We ran r2SCAN on As<sub>2</sub>NiRbTa [I-4m2] and found that its theoretical band gap E<sub>g</sub> is 0.00 eV.
We ran HSE06 on Na4ScO2F3 [C2/m] and found that its theoretical band gap E<sub>g</sub> is 5.57 eV.
We ran r2SCAN on GeO<sub>6</sub>Si<sub>2</sub> [P3<sub>2</sub>] and found that its theoretical band gap E<sub>g</sub> is 5.22 eV.
We ran HSE06 on HfO<sub>3</sub>Ra [Pm-3m] and found that its theoretical band gap E<sub>g</sub> is 5.22 eV.
Experimentally, Cu2S (chalcocite, P21/c) has a band gap of 1.2 eV (direct). We ran HSE06 on Cu<sub>2</sub>S [P-1] and found that its theoretical band gap E<sub>g</sub> is 0.72 eV.
We ran HSE06 on BCa<sub>2</sub>N<sub>5</sub> [R-3m] and found that its theoretical band gap E<sub>g</sub> is 3.92 eV.
When Cl<sub>6</sub>ReV [P312] is calculated with HSE06, the theoretical band gap E<sub>g</sub> is 2.04 eV.
As measured, SrS2 (C2/c) has a band gap of 2.47 eV (nanostructure, diffuse reflectance). We ran DD-r²SCANH with spin-orbit coupling on SrS2 [I4/mcm] and found that its theoretical band gap E<sub>g</sub> is 2.95 eV.
We ran PBE on MnOsRu [Amm2] and found that its theoretical band gap E<sub>g</sub> is 0.00 eV.
Experimentally, NiO4W (P2/c) has an optical gap of 3.0 eV (from a Tauc plot that assumes an indirect gap, at room temperature, by optical absorption, on a platelet of compacted powder). When NiO<sub>4</sub>W [P2/c] is calculated with r²SCAN+rVV10, the theoretical band gap E<sub>g</sub> is 2.03 eV.
When AgBiCs<sub>2</sub>F<sub>6</sub> [Fm-3m] is calculated with HSE06, the theoretical band gap E<sub>g</sub> is 4.39 eV.
We ran r2SCAN on BHf<sub>2</sub>Ir<sub>2</sub>Os<sub>4</sub> [P4/mmm] and found that its theoretical band gap E<sub>g</sub> is 0.00 eV.
We ran r²SCANh on orthorhombic Fr-Ag-Bi compound Fr2AgBi [Cmcm, No. 63] and found that its theoretical band gap E<sub>g</sub> is 1.07 eV.
When CoLi<sub>2</sub>NiO<sub>4</sub> [Imma] is calculated with r2SCAN, the theoretical band gap E<sub>g</sub> is 0.00 eV.
When B<sub>2</sub>CdF<sub>8</sub> [I4/m] is calculated with r²SCAN0, the theoretical band gap E<sub>g</sub> is 9.71 eV.
We ran r2SCAN on CoPW [Pnma] and found that its theoretical band gap E<sub>g</sub> is 0.00 eV.
When CaBe2(BO3)2 [P-1] is calculated with r2SCAN, the theoretical band gap E<sub>g</sub> is 6.29 eV.
We ran HSE06 on BeCdS<sub>2</sub> [F-43m] and found that its theoretical band gap E<sub>g</sub> is 2.72 eV.
When N<sub>3</sub>PSi [P2<sub>1</sub>] is calculated with evGW0, the theoretical band gap E<sub>g</sub> is 6.75 eV.
When Ba<sub>3</sub>S<sub>6</sub>Tm<sub>2</sub> [R-3c] is calculated with HSE06 (remark: 4f levels left out), the theoretical band gap E<sub>g</sub> is 3.24 eV.
When Cl<sub>6</sub>Cs<sub>2</sub>NaSb double perovskite is calculated with r²SCAN+rVV10, the theoretical band gap E<sub>g</sub> is 3.36 eV.
When CuGeMn [R3m] is calculated with r2SCAN, the theoretical band gap E<sub>g</sub> is 0.00 eV.
When BaCuLaTe<sub>3</sub> [Cmcm] is calculated with HSE06, the theoretical band gap E<sub>g</sub> is 1.36 eV.
When LiNbO3 (R3c) is measured, the band gap is 4.0 eV (approximate). We ran r2SCAN on LiNbO<sub>3</sub> [Fmm2] and found that its theoretical band gap E<sub>g</sub> is 3.22 eV.